How well do first-principles methods describe Tl6SeI4 (P4/mnc)?

Formation energy: calculated: GGA-PBE -0.6 eV/atom; r²SCAN -0.7 eV/atom; r²SCAN+rVV10 -0.656 eV/atom; vdW-DF-cx -0.547 eV/atom; r²SCAN-L -0.699 eV/atom; optB86b-vdW -0.573 eV/atom; LDA -0.49 eV/atom; optB88-vdW -0.607 eV/atom; PBE0 -0.681 eV/atom; r²SCAN0 -0.75 eV/atom; rev-vdW-DF2 -0.578 eV/atom; revPBE+D3 -0.576 eV/atom; GGA-PBEsol -0.523 eV/atom; HSE -0.669 eV/atom | lab: -609.7 kJ/mol, or -0.5745 eV/atom (formation enthalpy, 298 K, EMF)
Volume: calculated: OFR2 36.47 Å³/atom; r²SCAN+D4 39.31 Å³/atom; GGA-PBE 41.51 Å³/atom; AM05 38.89 Å³/atom; vdW-DF3-opt2 36.88 Å³/atom; LDA 33.39 Å³/atom; BEEF-vdW 44.2 Å³/atom; HSE 40.85 Å³/atom; PBE+D3 37.08 Å³/atom; r²SCAN 39.04 Å³/atom; PBE0 40.62 Å³/atom; LAK 42.39 Å³/atom; GGA-PBEsol 35.78 Å³/atom; optB88-vdW 38.15 Å³/atom | lab: 37.04 Å³/atom (diffraction)
Density: calculated: r²SCAN+rVV10 7.46 g/cm³ | lab: 7.4 g/cm³ (tetragonal)
Lattice constant a: calculated: r²SCAN-L 9.381 Å; GGA-PBE 9.556 Å; GGA-PBEsol 9.047 Å; r²SCAN0 9.328 Å; revTPSS 9.215 Å; AM05 9.344 Å; revPBE+D3 9.178 Å; PBE0 9.448 Å; r²SCAN 9.333 Å; r²SCAN+D3 9.186 Å; HSE 9.47 Å; LDA 8.825 Å; MS2 9.206 Å; optB86b-vdW 9.162 Å | lab: 9.18 Å; 9.178 Å (diffraction)
Lattice constant c: calculated: LDA 9.432 Å; r²SCANh 9.928 Å; optB88-vdW 9.776 Å; GGA-PBE 9.982 Å; HSE 9.988 Å; HSEsol 9.684 Å; rVV10 9.781 Å; r²SCAN 9.845 Å; PBE0 10.01 Å; vdW-DF2 10.2 Å; GGA-PBEsol 9.617 Å; PBE+D3 9.712 Å; vdW-DF3-opt2 9.697 Å; rev-vdW-DF2 9.737 Å | lab: 9.675 Å (diffraction); 9.68 Å
Band gap: calculated: G0W0 from r²SCAN, plus r²SCAN's shift by spin-orbit coupling, on the r²SCAN+rVV10 structure 2.23 eV; r²SCAN-L 1.89 eV; MS2 1.55 eV; rVV10 1.31 eV; GGA-PBE 1.73 eV; r²SCAN 1.90 eV; HSE06, corrected for spin-orbit coupling 2.00 eV; GGA-PBEsol 1.25 eV; DD-RSH-CAM with spin-orbit coupling, on the r²SCAN+rVV10 structure 1.89 eV; PBE+D3 1.43 eV; SCAN 1.78 eV; PBE0 2.86 eV; LDA 1.01 eV; HSE 2.26 eV | lab: 1.86 eV (tetragonal, direct)